Calculated properties

compound; symmetry; case; method; remark; result; expt.
ordered Mg0.6Zn0.4Te; I-4m2, no. 119; on the lattice of Cd3Zn2Te5; HSE06 hybrid DFT; without LO-TO splitting; highest zone-center phonon frequency 289 cm-1; -
NbVRuC; P-6m2; -; HSE06 hybrid DFT; -; density of states within about 0.2 eV of the Fermi level 0.497 states/eV per atom; -
MnGe4SSe4; R3m; -; DFT (PBEsol); "not the ground state; without LO-TO splitting"; highest zone-center phonon frequency 225 cm-1; -
SbTeY2; P4/mmm, no. 123; -; DFT (PBEsol); -; formation energy -1.34 eV/atom; -
lanthanum scandium zirconium phosphide La2ScZrP4; P2/m, no. 10; on the lattice of Y2ScZrP4; DFT (PBEsol); -; phonon-limited resistivity at 300 K 16.1 μΩ cm; -
Lu2S2Te; Immm, no. 71; -; r2SCAN meta-GGA; doubtful; mean electron effective mass 0.35 m_e; -
NbVS3Te; P3m1; -; AM05+SOC; -; net magnetic moment 0.13 μB/atom; -
ordered GaP0.6As0.4; Cm, no. 8; -; DFT-LDA; doubtful: it includes the strain energy of another functional's geometry; formation energy -0.35 eV/atom; -
Sc2CuAl3; Cm; on the lattice of Y2CuAl3; r2SCAN meta-GGA; -; phonon-limited resistivity at 300 K 52.9 μΩ cm; -
nickel silicide NiSi; P63/mmc, no. 194; -; r2SCAN meta-GGA; -; volume 15.1 Å³/atom; NiSi (Pnma): volume 12.15 Å³/atom (diffraction)
AsCdPSn; I212121, no. 24; +1% biaxial strain in the (100) plane; DFT (PBEsol); -; volume 26.6 Å³/atom; -
As7P5Ru3; P1, no. 1; -; mBEEF; doubtful: it includes the strain energy of another functional's geometry; formation energy -0.33 eV/atom; -
BN2Na2Rb; I4/mmm, no. 139; -; r2SCAN meta-GGA; -; calculated smallest direct gap 3.066 eV; -
ScZrN; P-6m2; -1.5% biaxial strain in the (11-20) plane; r2SCAN+SOC; -; volume 15.5 Å³/atom; -
W3Ni2 intermetallic; C2/m, no. 12; -; DFT (PBEsol); -; formation energy 0.02 eV/atom; -
hexagonal La2O3; -; +5.4% shear strain between [1-100] and [0001]; HSE06 hybrid DFT; -; calculated band gap 5.24 eV; unstrained La2O3 (P-3m1): band gap 6.0 eV
potassium lithium telluride KLiTe; P4/nmm, no. 129; -; DFT (PBEsol); -; volume 28.9 Å³/atom; volume 30.12 Å³/atom (diffraction)
ordered Sn0.25Si0.75; Cm, no. 8; +3% biaxial strain in the (001) plane; r2SCAN meta-GGA; -; volume 24.4 Å³/atom; -
lead cadmium zinc selenide PbCd2ZnSe4; Pm, no. 6; -; PBEsol+D3(BJ); doubtful: it includes the strain energy of another functional's geometry; formation energy -0.37 eV/atom; -
potassium tin hydride K2SnH6; P-3m1, no. 164; -; OFR2; -; volume 13.8 Å³/atom; -
ordered Sr0.5Ca0.5AgNiSi2; C222, no. 21; -; MACE-MPA-0 (machine-learned potential); -; bulk modulus 85 GPa; -
KAuO2; Cmcm; +0.75% biaxial strain in the (001) plane; DFT (PBEsol); -; "lowest optical phonon at the zone centre (negative if imaginary) 84.39 cm⁻¹; mean electronic relative permittivity 3.531; long-wavelength refractive index (mean over directions) 1.879"; -
YNi2Al intermetallic; P4/mmm, no. 123; -; HSE06 hybrid DFT; -; calculated band gap 0.00 eV; -
NbCdI4; C2/m; -; rVV10; doubtful: the cells may be in different spin or electronic states, so their differences needn't come from the stated change; lowest optical phonon at the zone centre (negative if imaginary) 41.99 cm⁻¹; -
barium sodium oxide Ba2NaO3; Immm, no. 71; -; MACE-MPA-0 (machine-learned potential); -; volume 19.2 Å³/atom; -
sphalerite (SZn); -; -1% biaxial strain in the (110) plane; evGW0@r2SCAN; -; calculated smallest direct gap 3.765 eV; unstrained SZn (β, F-43m): band gap 3.54 eV (300 K)
CdI2-type S2Si; -; +2.25% uniaxial strain along [11-20], other dimensions held; r2SCAN+D3(BJ); without LO-TO splitting; highest zone-center phonon frequency 566 cm-1; unstrained S2Si (bulk chain structure of edge-sharing tetrahedra, Ibam): highest zone-centre phonon 630 cm⁻¹ (Raman)
ordered Hf0.5Zr0.5RuSb; P-4m2, no. 115; -; HSE06 hybrid DFT; -; "density of states within about 0.2 eV of the Fermi level 1.009 states/eV per atom; shear modulus (Hill average) 43.57 GPa; Young's modulus (Hill average) 119.6 GPa; elastic constant C11 202.1 GPa; elastic constant C12 155.5 GPa; elastic constant C13 111.9 GPa"; -
NaNCO; R-3; at 4 GPa; r2SCAN meta-GGA; -; volume 14.8 Å³/atom; -
In3GaSe2S2; R3m; at 3 GPa; Hartree-Fock; -; calculated smallest direct gap 7.435 eV; -
CHf2N4; P-3m1, no. 164; -; PET-MAD-S 1.6 (machine-learned potential); without LO-TO splitting; highest zone-center phonon frequency 2084 cm-1; -
ZrGa intermetallic; P4/mmm, no. 123; -; PET-OMAD-S (machine-learned potential); -; formation energy -0.58 eV/atom; -